{"compound": "GaP (gallium phosphide)", "system": "(110) face, film 5.8 angstroms in thickness", "measured": "ionisation energy = 5.98 eV (single crystal, (110) face, 1x1 surface)", "method": "DFT-PBEsol", "ionization energy [eV]": 5.38}
{"compound": "In4Se3S", "space_group": "Pm", "method": "MACE-MPA-0+D3(BJ) (machine-learned potential)", "shear modulus (Hill average) [GPa]": 15.05, "Young's modulus (Hill average) [GPa]": 38.01, "Poisson's ratio (Hill average)": 0.263}
{"compound": "InP (indium phosphide)", "space_group": "I4̄m2", "system": "neutral Pᵢ, biaxially strained by -1.5% in the (001) plane, supercell of 32 atoms, phosphorus-rich", "method": "DFT-PBE", "formation energy [eV]": 3.15}
{"compound": "NbSe2", "space_group": "P63/mmc", "system": "neutral Nb vacancy, 24-atom cell, Nb-rich", "method": "PBE+D3(BJ)", "formation energy [eV]": 4.37}
{"compound": "Ge₃Si₆C", "space_group": "Cm", "system": "(010) face, film 7.5 angstroms in thickness", "method": "DFT-PBEsol", "surface energy [J/m2]": 1.36}
{"compound": "AgCu3As4S4", "space_group": "Pm", "system": "neutral As vacancy (site 2 of 4), 24-atom cell, from the pure elements", "method": "DFT-PBE", "remark": "doubtful: it includes the strain energy of another functional's geometry", "formation energy [eV]": 0.85}
{"compound": "thortveitite-type indium germanate", "space_group": "C2/m", "system": "(110) face, film 10.6 angstroms in thickness", "method": "DFT-PBE", "electron affinity [eV]": 5.88}
{"compound": "ordered MgGe₀.₅Si₀.₅O₃", "space_group": "R3", "system": "Bi_Mg (site 2 of 2), 1 of 8 replaced", "method": "DFT-PBE", "remark": "doubtful: it includes the strain energy of another functional's geometry", "substitution energy [eV]": 8.02}
{"compound": "BaLu₂Zr", "space_group": "P6̄m2", "system": "(112̄0) face, film 6.9 angstroms in thickness", "method": "PET-OMAD-S (machine-learned potential)", "surface energy [J/m2]": 0.66}
{"compound": "CeNi₂B₂C (cerium nickel borocarbide)", "space_group": "I4/mmm", "system": "(100) face, film 5.4 angstroms in thickness", "method": "DFT-PBEsol", "net magnetic moment [μB/atom]": 0.11}
{"compound": "Ge₂SiN₄", "space_group": "Pm", "method": "DFT-PBEsol", "lattice constant a [Å]": 7.934, "lattice constant b [Å]": 3.038, "lattice constant c [Å]": 7.949}
{"compound": "SnNbVS6", "space_group": "Cm", "system": "sheet, 1 layer", "method": "DFT-HSE06", "largest spin moment on one atom [μB]": 1.482}
{"compound": "IrPtGeSi", "space_group": "Pm", "system": "Al_Si (next to 2 Ge, 2 Ir and 4 Pt), x_Al = 25%", "method": "DFT-PBE", "lattice constant a [Å]": 5.589, "lattice constant b [Å]": 3.589, "lattice constant c [Å]": 6.259, "mean distance from the doped site to its 8 nearest neighbours [Å]": 2.660, "change in volume per atom [%]": 0.665}
{"compound": "SiO₂ (silica)", "system": "(0001) thin film, approx. thickness 7 Å, Se instead of the outermost O", "method": "DFT (LDA)", "calculated band gap [eV]": 2.18}
{"compound": "PbCdSTe", "space_group": "R3m", "method": "PET-MAD-S 1.6 (machine-learned potential)", "volume [Å³/atom]": 27.2}
{"compound": "Cd₂ZnTe₃", "space_group": "P3m1", "system": "(112̄0) face, film 6.9 angstroms in thickness", "method": "HSE06@PBE", "calculated smallest direct gap [eV]": 2.199}
{"compound": "hexagonal InGaO₃", "system": "(101̄0) face, film 5.8 angstroms in thickness", "method": "DFT-PBEsol", "mean distance to the nearest neighbour [Å]": 1.957, "distance between the film's outermost nuclei [Å]": 4.778, "shortest distance between two atoms [Å]": 1.819}
{"compound": "TiSiO4", "space_group": "Cmmm", "system": "neutral O vacancy (next to 1 Si and 2 Ti), 24-atom cell, from the pure elements", "method": "SevenNet-0+D3(BJ) (machine-learned potential)", "formation energy [eV]": 4.72}
{"compound": "NbGe2", "space_group": "P3212", "system": "neutral Ge-on-Nb antisite, 27-atom cell", "method": "DFT-PBE", "remark": "doubtful: the average over energy may be far from the value at the Fermi level itself, and can even change the other way", "density of states within about 0.4 eV of the Fermi level [states/eV per atom]": 0.376}
{"compound": "In2GaAlS6", "space_group": "R3", "method": "DFT (LDA)", "remark": "doubtful: it includes the strain energy of another functional's geometry", "energy of mixing from Ga3AlS6 and In3AlS6 in the R3 structure [meV/atom]": 12.54}
{"compound": "CuPt-ordered Ga₀.₅Al₀.₅As", "system": "(112̄0) face, film 12.2 angstroms in thickness", "method": "DFT-PBE", "ionization energy [eV]": 5.13}
{"compound": "LiNiO₆I", "space_group": "P312", "system": "(112̄0) face, film 9.9 angstroms in thickness", "method": "vdW-DF2", "remark": "doubtful: the gap is so narrow that the bands may be crossed or inverted", "calculated band gap [eV]": 0.04}
{"compound": "CoPt", "space_group": "Pmma", "measured": "CoPt (L1_0, P4/mmm): saturation moment per atom = 0.95 μB (sample only partially ordered, neutron diffraction)", "method": "DFT-PBEsol", "net magnetic moment [μB/atom]": 1.16}
{"compound": "ordered Cd₀.₅Zn₀.₅S₀.₅Se₀.₅", "space_group": "P3m1", "system": "(112̄0) face, film 8.2 angstroms in thickness", "method": "PBE0@PBE", "electron affinity [eV]": 3.55}
{"compound": "hexagonal Gd2O3", "space_group": "P-3m1", "measured": "Gd2O3 (Ia-3): volume = 15.70 Å³/atom (diffraction)", "method": "PET-OMat-S (machine-learned potential)", "volume [Å³/atom]": 14.5}
{"compound": "Pd₃Cu", "space_group": "I4/mmm", "system": "neutral Va_Pd (site 2 of 2), in the copper-rich limit, using a cell of 32 atoms", "method": "PET-OMAD-S (machine-learned potential)", "formation energy [eV]": 1.30}
{"compound": "ordered In₀.₈Al₀.₂P₀.₄As₀.₆", "space_group": "R3m", "system": "(112̄0) face, film 8.5 angstroms in thickness", "method": "PBE+D3(BJ)", "electron affinity [eV]": 3.76}
{"compound": "TiNbO₄", "space_group": "Cmmm", "system": "(010) face, film 13.5 angstroms in thickness", "method": "DFT-PBE", "density of states within about 0.2 eV of the Fermi level [states/eV per atom]": 0.552}
{"compound": "In₂AlP₃", "space_group": "P3m1", "system": "neutral P_Al, 24-atom simulation cell, with respect to the elemental phases", "method": "DFT-PBEsol", "formation energy [eV]": 2.54}
{"compound": "B1 calcium selenide", "system": "(001) face, film 14.9 angstroms in thickness", "measured": "bulk CaSe (NaCl type, Fm-3m): smallest direct gap = 4.9 eV (single crystal, 2 K, direct gap at X point)", "method": "RPBE", "calculated smallest direct gap [eV]": 2.437}
{"compound": "NaFeAs (sodium iron arsenide)", "space_group": "P4/nmm", "method": "SevenNet-l3i5 (machine-learned potential)", "formation energy [eV/atom]": -0.32}
{"compound": "RuB₂ (ruthenium diboride)", "space_group": "Pmmn", "system": "(100) face, film 7.1 angstroms in thickness", "method": "DFT-r2SCAN", "mean distance to the nearest neighbour [Å]": 1.882, "distance between the film's outermost nuclei [Å]": 5.573, "shortest distance between two atoms [Å]": 1.712}